DFT results

When a (11-20) film of Al2CTe (with a thickness of about 7 Å, orientation given in the ordered crystal's own axes) is calculated with PBE, the lattice constant a is 6.345 Å, the lattice constant b is 7.062 Å, the mean distance to the nearest neighbour is 2.101 Å and the height between the outermost atoms is 6.630 Å.

We ran PBEsol on Ga substituting for Al in antiperovskite Sc3AlC in Pm-3m (12.5% Ga) and found that its lattice constant a is 4.467 Å, its mean distance from the doped site to its 12 nearest neighbours is 3.146 Å and its change in volume per atom is -0.301 %.

When HfSTe in P-3m1 is calculated with PBE+D3(BJ), the lattice constant a is 3.703 Å, the lattice constant c is 12.51 Å, the density is 7.558 g/cm³, the mean distance to the nearest neighbour is 2.705 Å and the mean distance from Te to its 3 nearest neighbours is 2.847 Å.

We ran PBEsol on W replacing Nb (W_Nb) in TaNbCoAl in F-43m (site fraction 1/8) and found that its lattice constant a is 6.202 Å, its mean distance from the doped site to its 8 nearest neighbours is 2.641 Å and its change in volume per atom is -0.347 %.

When Au replacing Pd (Au_Pd) in SrPd2Ge2 in I4/mmm (site fraction 1/10) is calculated with r2SCAN, the lattice constant a is 4.422 Å, the lattice constant c is 10.26 Å, the mean distance from the doped site to its 4 nearest neighbours is 2.591 Å and the change in volume per atom is 0.764 %.

When Bi replacing Mo (Bi_Mo) (site 1 of 3) in ordered W0.25Mo0.75S0.5Se1.5 in Cm (site fraction 1/6) is calculated with PBE+D3(BJ), the lattice constant a is 25.57 Å, the lattice constant b is 3.349 Å, the lattice constant c is 5.800 Å, the mean distance from the doped site to its 6 nearest neighbours is 2.715 Å and the change in volume per atom is 5.167 %.

We ran PBE on Sc replacing Hf (Sc_Hf) (site 1 of 2) in HfSiC2 in Cm (biaxially strained by -1.5% in the ordered crystal's own (11-20) plane, 1 out of 8) and found that its lattice constant a is 5.685 Å, its lattice constant b is 3.365 Å, its lattice constant c is 10.87 Å, its mean distance from the doped site to its 4 nearest neighbours is 2.148 Å and its change in volume per atom is -0.161 %.

When Sn replacing Sb (Sn_Sb) in Na6HgSb in P-6m2 (site fraction 1/6) is calculated with PBEsol, the lattice constant a is 6.852 Å, the lattice constant c is 5.466 Å, the mean distance from the doped site to its 12 nearest neighbours is 3.370 Å and the change in volume per atom is 0.112 %.

We ran PBE+D3(BJ) on P replacing Se (P_Se) in TaPt2S4Se2 in P-3m1 (site fraction 1/8) and found that its lattice constant a is 3.543 Å, its lattice constant c is 15.63 Å, its mean distance from the doped site to its 3 nearest neighbours is 2.372 Å and its change in volume per atom is -1.253 %.

We ran r²SCAN+D3(BJ) on NbW2MoS8 in P-6m2 and found that its lattice constant a is 3.208 Å and its lattice constant c is 24.56 Å.

When ordered Hf0.5Ti0.5O2 in P21/c is calculated with PBE, the lattice constant a is 5.657 Å, the lattice constant b is 4.778 Å, the lattice constant c is 5.675 Å, the density is 6.852 g/cm³, the mean distance to the nearest neighbour is 1.986 Å and the β of the conventional cell is 113.5 °. Experimentally, Hf0.5Ti0.5O2 (Pbcn) has a density of 7.21 g/cm³.

We ran r2SCAN on Pb replacing Ti (Pb_Ti) in ordered Hf0.5Ti0.5N in Pmmn (site fraction 1/8) and found that its lattice constant a is 3.098 Å, its lattice constant b is 5.375 Å, its lattice constant c is 5.313 Å, its mean distance from the doped site to its 6 nearest neighbours is 2.408 Å and its change in volume per atom is 4.439 %.

We ran r2SCAN on ordered MgSe0.5Te0.5 in Pmn21 and found that its lattice constant a is 4.381 Å, its lattice constant b is 7.642 Å and its lattice constant c is 7.100 Å.

We ran PBE on tetragonal BaO2 in I4/mmm and found that its lattice constant a is 3.835 Å and its lattice constant c is 6.918 Å. Experimentally, BaO2 (I4/mmm) has a = 3.816, c = 6.851 Å (C11, tetragonal).

We ran PBE on Ti2CuAl in Pmmm and found that its lattice constant a is 2.910 Å, its lattice constant b is 3.910 Å, its lattice constant c is 5.376 Å, its density is 5.056 g/cm³, its mean distance to the nearest neighbour is 2.663 Å and its shortest distance between two atoms is 2.637 Å.

When Ga replacing Sn (Ga_Sn) (4-fold site) in Sn2Si4C3Ge3 in P3m1 (site fraction 1/6) is calculated with r2SCAN, the lattice constant a is 3.620 Å, the lattice constant c is 18.18 Å, the mean distance from the doped site to its 4 nearest neighbours is 2.123 Å and the change in volume per atom is -1.951 %.

We ran PBEsol on θ-Al2O3 and found that its lattice constant a is 11.81 Å, its lattice constant b is 2.921 Å, its lattice constant c is 5.637 Å, its density is 3.591 g/cm³, its mean distance to the nearest neighbour is 1.792 Å and its β of the conventional cell is 104.1 °. In the lab, it shows a = 11.854, b = 2.904, c = 5.622 Å (neutron powder diffraction, on the paper's own axes) and a density of 3.69 g/cm³ (θ).

We ran PBEsol on α-Zr and found that its lattice constant a is 3.184 Å, its lattice constant c is 5.122 Å, its density is 6.736 g/cm³, its mean distance to the nearest neighbour is 3.153 Å and its mean distance from Zr to its 12 nearest neighbours is 3.168 Å. In experiments on it, a = 3.23, c = 5.15 Å (α, hcp, phase stable below 840 C) and the density is 6.5 g/cm³ (α, hcp, 298 K).

When VTaO4 in Cmmm is calculated with PBEsol, the lattice constant a is 6.556 Å, the lattice constant b is 6.660 Å, the lattice constant c is 2.995 Å, the density is 7.514 g/cm³, the mean distance to the nearest neighbour is 1.987 Å and the shortest distance between two atoms is 1.979 Å.

We ran PBE on Zn replacing Ni (Zn_Ni) in MnCoPdNi in Pmmm (Zn doping level: 25%) and found that its lattice constant a is 3.667 Å, its lattice constant b is 3.707 Å, its lattice constant c is 3.793 Å, its mean distance from the doped site to its 12 nearest neighbours is 2.654 Å and its change in volume per atom is 1.454 %.

When Zn replacing Ni (Zn_Ni) in NiCuAl in P3m1 (site fraction 1/9) is calculated with PBE, the lattice constant a is 2.690 Å, the lattice constant c is 6.092 Å, the mean distance from the doped site to its 12 nearest neighbours is 2.640 Å and the change in volume per atom is 1.177 %.

We ran PBEsol on lacunar spinel GaTa4Se8 and found that its lattice constant a is 10.34 Å. When GaTa4Se8 (F-43m) is measured, a = 10.385 Å (cubic lacunar spinel, polycrystal, 298 K, X-ray diffraction).

When ordered Mg0.5Zn0.5SiN2 in Pc is calculated with PBEsol, the lattice constant a is 5.013 Å, the lattice constant b is 5.254 Å and the lattice constant c is 8.082 Å.

When Hg replacing Zn (Hg_Zn) in ordered Zn0.5Cd0.5Te in P-4m2 (site fraction 1/8) is calculated with LDA, the lattice constant a is 4.402 Å, the lattice constant c is 6.279 Å, the mean distance from the doped site to its 4 nearest neighbours is 2.790 Å and the change in volume per atom is 1.300 %.

When Li replacing Zn (Li_Zn) in ordered Cd0.75Zn0.25S in P-43m (site fraction 1/4) is calculated with r2SCAN, the lattice constant a is 5.763 Å, the mean distance from the doped site to its 4 nearest neighbours is 2.429 Å and the change in volume per atom is 0.137 %.

We ran PBEsol on Hg replacing Al (Hg_Al) (site 1 of 2) in ordered Ga0.2Al0.8Sb in Cm (site fraction 1/12) and found that its lattice constant a is 7.540 Å, its lattice constant b is 21.85 Å, its lattice constant c is 4.354 Å, its mean distance from the doped site to its 4 nearest neighbours is 2.753 Å and its change in volume per atom is 0.697 %.

When Ge substituting for In (site 2 of 6) in In6PAs5 in P3m1 (1 in 24) is calculated with r2SCAN, the lattice constant a is 4.299 Å, the lattice constant c is 20.96 Å, the mean distance from the doped site to its 4 nearest neighbours is 2.506 Å and the change in volume per atom is -0.197 %.

We ran PBE+D3(BJ) on Pb replacing Sb (Pb_Sb) in BiSbSe3 in R3m (site fraction 1/7) and found that its lattice constant a is 4.089 Å, its lattice constant c is 28.44 Å, its mean distance from the doped site to its 6 nearest neighbours is 3.035 Å and its change in volume per atom is 0.338 %.

When P replacing C (P_C) (site 4 of 4) in ordered Si3.5Ge1.5C2 in R3m (P doping level: 8.33%) is calculated with PBE, the lattice constant a is 3.395 Å, the lattice constant c is 62.15 Å, the mean distance from the doped site to its 4 nearest neighbours is 2.303 Å and the change in volume per atom is 4.279 %.

We ran PBEsol on Mg2ZnS3 in P-3m1 and found that its lattice constant a is 3.628 Å, its lattice constant c is 8.870 Å, its density is 3.453 g/cm³, its mean distance to the nearest neighbour is 2.552 Å and its shortest distance between two atoms is 2.527 Å.

When Ti replacing Nb (Ti_Nb) in ordered Ta0.5Nb0.5C in P-6m2 (site fraction 1/8) is calculated with PBEsol, the lattice constant a is 3.676 Å, the lattice constant c is 4.387 Å, the mean distance from the doped site to its 5 nearest neighbours is 2.126 Å and the change in volume per atom is -0.487 %.

When Ge2As2O in Cmc21 is calculated with PBE, the lattice constant a is 10.73 Å, the lattice constant b is 6.697 Å, the lattice constant c is 6.353 Å, the density is 4.524 g/cm³, the mean distance to the nearest neighbour is 2.093 Å and the mean distance from Ge to its nearest neighbour is 1.835 Å.